- carbon dioxide (CO₂) (space group Cmce): BEEF-vdW cell volume per atom 16.1 Å³ per atom; vs measured: CO2 (Pa-3): volume 14.82 Å³/atom (150 K, diffraction)
- Sc2InSe (space group R3m): PET-MAD-S 1.6 (machine-learned potential) cell volume per atom 22.5 Å³ per atom
- SnWS3Se (space group C2/m): r2SCAN+D3(BJ) cell volume per atom 21.6 Å³ per atom
- Ni₃Sb (space group P6₃/mmc), at 10 GPa: r2SCAN cell volume per atom 12.0 Å³ per atom; vs measured: Ni3Sb (Pmmn) at ambient pressure: volume 13.02 Å³/atom (diffraction)
- CH₅NSe₂ (space group Pc), at 4 GPa: HSE06+D3 cell volume per atom 11.9 Å³ per atom
- Cl₂CrF (space group Immm), +1% biaxial strain in the (001) plane: rev-vdW-DF2 cell volume per atom 18.9 Å³ per atom
- Cs₄HgP₂ (space group R3̄m): PET-OMAD-S (machine-learned potential) cell volume per atom 42.9 Å³ per atom
- Pt3ZrO (space group Pm-3m): HSE06 cell volume per atom 15.6 Å³ per atom
- ClF₃H₂K₆ (space group Cm): HSE06 cell volume per atom 22.5 Å³ per atom
- CdLaSSb (space group R3̄m): PBEsol cell volume per atom 27.7 Å³ per atom
- CaReSb2 (space group P4/nmm): PBEsol cell volume per atom 23.3 Å³ per atom
- La5As3 (space group P63/mcm): PBEsol cell volume per atom 27.6 Å³ per atom
- Sr3Au2Fe2O5Se2 (space group I4/mmm): PET-OMat-S (machine-learned potential) cell volume per atom 16.6 Å³ per atom
- Al₄C₄FeMnMo₆ (space group Cm), +2.4% uniaxial strain along [010]: PBEsol cell volume per atom 12.6 Å³ per atom
- C₄CrMo₂W (space group Imm2), Imm2 order with 67% unlike pairs: r2SCAN cell volume per atom 9.9 Å³ per atom
- InS₂Y (space group R3̄m): r2SCAN cell volume per atom 25.7 Å³ per atom
- HLaO₂ (space group P2₁/m): PBEsol cell volume per atom 13.1 Å³ per atom
- Cd₄HgSe₆Zn (space group P1): PBEsol cell volume per atom 27.3 Å³ per atom
- Pb4SnS3Se2 (space group I4/mmm), at 2 GPa: PET-OMAD-S (machine-learned potential) cell volume per atom 25.5 Å³ per atom
- Cu3W13 (space group Amm2): EAM (force field) cell volume per atom 15.5 Å³ per atom
- S₆SeTa₂TeTi₂ (space group Cm): r2SCAN cell volume per atom 22.1 Å³ per atom
- Ta2MnOs (space group P4/mmm): PBEsol cell volume per atom 14.8 Å³ per atom
- Pt₃Se₂ (space group R32): PBEsol cell volume per atom 18.5 Å³ per atom
- Al₄Au₃GeLa₂ (space group P4̄m2), -3% uniaxial strain along [100]: HSE06 cell volume per atom 20.4 Å³ per atom